First-principles data

tetragonal beryllium selenide (BeSe) in P4/nmm, uniaxial strain ∥ [100]: -1% by rVV10 → average volume per atom 18.8 Å^3/atom
tetragonal intermetallic CaMgBi in I4/mmm by BEEF-vdW → enthalpy of formation -0.56 eV/atom
rhombohedral tungsten(IV) sulfide, under +4.5% shear between [1-100] and [11-20] by DD-PBE0 → computed bandgap energy 1.42 eV; vs observed: unstrained WS2 (3R, R3m): optical gap = 2.07 eV
cubic Ti4Ir3PtGe4 (titanium iridium platinum germanide) in P-43m by HSE06 hybrid DFT → density of states within about 0.4 eV of the Fermi energy 0.814 states/eV per atom
orthorhombic Ga3B2As5 in Imm2 by HSE06 hybrid DFT → computed bandgap energy 1.27 eV
tetragonal strontium aluminum niobate (Sr2AlNbO6) in P4/mmm by DFT (PBEsol) (remark: doubtful) → directional harmonic mean hole mass ⟨1/mh*⟩⁻¹ 1.219 m0
orthorhombic InGaAl2Sb4 (indium gallium aluminum antimonide) in Pmm2 by MS1 → average volume per atom 30.8 Å^3/atom
monoclinic Ba2ZnO2BrCl in Cm by HISS+SOC → electron effective mass m* 0.42 m0
SrCaNCl in R-3m by PET-OMAD-S+D3(BJ) (machine-learned potential) → Hill shear modulus 38.76 GPa, E_VRH 96.39 GPa, elastic modulus C11 117.9 GPa, elastic modulus C12 33.69 GPa, elastic modulus C13 37.95 GPa, elastic modulus C33 108.5 GPa
Ni2Al in Cmc21, at 2.5 GPa by DFT (PBEsol) → density of states within about 0.2 eV of the Fermi energy 0.740 states/eV per atom
LaPd2Ga in R-3m by TM → average volume per atom 20.3 Å^3/atom
monoclinic V6C5 in C2/m by DFT (PBEsol) (remark: without LO-TO splitting) → highest optical phonon frequency at Γ 820 cm-1
orthorhombic intermetallic Ag2In in Cmcm, ε_biax = -0.75% in the (001) plane by r2SCAN meta-GGA (remark: doubtful: the k-mesh, or the interpolation on it, may be too coarse; without LO-TO splitting) → highest optical phonon frequency at Γ 159 cm-1
tetragonal ordered BeS0.5Se0.5 in I-42d by DFT (PBEsol) → lowest zone-centre optic mode frequency (negative when imaginary) 156.7 cm-1, mean clamped-ion dielectric constant 5.799, polarization-averaged long-wavelength refractive index 2.408, optical anisotropy Δn (ne − no) 0.001
orthorhombic intermetallic V9Ti2Re in Cmmm by DFT (PBEsol) → density of states within about 0.4 eV of the Fermi energy 1.459 states/eV per atom, Hill shear modulus 41.27 GPa, E_VRH 115.5 GPa, highest Γ-point phonon frequency of the simulation cell 275.2 cm-1, ΔH_mix relative to V3Re (P4/mmm) and V3Ti (P4/mmm) -2.382 meV per atom, Voigt-Reuss-Hill Poisson ratio ν_VRH 0.400
CdAlSbSe in R3m by MS2 → average volume per atom 28.7 Å^3/atom
K3TaS4 in P-43m by HSE06 hybrid DFT → computed bandgap energy 4.08 eV
ullmannite-type IrSbSe by GW (G0W0@r²SCAN) → computed minimum direct energy gap 1.865 eV
tetragonal K2MgHfTe4 (potassium magnesium hafnium telluride) in I-42m by DFT (PBEsol) → Debye temperature from elastic constants 150.7 K
triclinic Ti3PtS4Se2Te2 in P1, constrained to the Sn3PtS4Se2Te2 lattice by PET-OMat-S+D3(BJ) (machine-learned potential) (remark: doubtful: a control may not isolate what it is meant to, or may not be quite as described) → lowest zone-centre optic mode frequency (negative when imaginary) 44.19 cm-1
trigonal ordered Si0.5Ge0.5 in P3m1 by DFT (PBEsol) → average volume per atom 21.3 Å^3/atom
tetragonal ordered Hf0.5Zr1.5Hg in P4mm by HSE06 hybrid DFT → enthalpy of formation -0.23 eV/atom
orthorhombic intermetallic NbAu in Cmme by DFT-LDA → enthalpy of formation -0.15 eV/atom
orthorhombic intermetallic Pt3Zn in Cmmm by r²SCAN-L → average volume per atom 15.2 Å^3/atom; vs observed: Pt3Zn (Pm-3m): volume = 14.75 Å³/atom (diffraction)